{"compound": "wurtzite magnesium telluride", "space_group": "P6₃mc", "observed": "band gap = 3.49 eV (β, wurtzite, direct)", "method": "r2SCAN", "calculated direct band gap [eV]": 3.158}
{"compound": "YLuAl₂O₆ (yttrium lutetium aluminum oxide)", "space_group": "P3̄m1", "system": "+0.8% isotropic strain within the (101̄0) plane", "method": "HSE06@PBE", "calculated direct band gap [eV]": 5.546}
{"compound": "GaAl₅P₃As₃", "space_group": "P3m1", "system": "pressurized to 2 GPa", "method": "r²SCANh", "calculated direct band gap [eV]": 2.627}
{"compound": "Cu₂InGaO₄ (copper indium gallium oxide)", "space_group": "P2/m", "method": "LDA", "calculated direct band gap [eV]": 0.813}
{"compound": "MgCdScGa₃O₈", "space_group": "R3m", "method": "revPBE", "calculated direct band gap [eV]": 2.504}
{"compound": "ordered Na₁.₅Li₁.₅Sb", "space_group": "P3m1", "method": "PBE", "calculated direct band gap [eV]": 0.906}
{"compound": "GaAlB2N4", "space_group": "P-6m2", "method": "LDA", "calculated direct band gap [eV]": 2.538}
{"compound": "Sn₂ZrTiO₆ (tin zirconium titanium oxide)", "space_group": "Pmm2", "method": "mBJ", "calculated direct band gap [eV]": 2.568}
{"compound": "B1 rubidium fluoride", "observed": "band gap = 10.0 eV (cubic NaCl)", "method": "HSE06", "calculated direct band gap [eV]": 7.408}
{"compound": "GeSiO4", "space_group": "I-4", "system": "-3% uniaxial strain along [100], other dimensions held", "method": "PBEsol", "calculated direct band gap [eV]": 4.699}
{"compound": "PTO (PbTiO₃)", "space_group": "R32", "system": "lattice parameters set to PbSnO₃ values", "method": "GW (G₀W₀@PBEsol)", "calculated direct band gap [eV]": 1.472}
{"compound": "wurtzite AlSb", "space_group": "P63mc", "system": "-0.75% biaxial strain in the (10-10) plane", "observed": "unstrained AlSb (F-43m): smallest direct gap = 2.39 eV (extrapolated to 0 K)", "method": "HSE06@PBE", "calculated direct band gap [eV]": 1.510}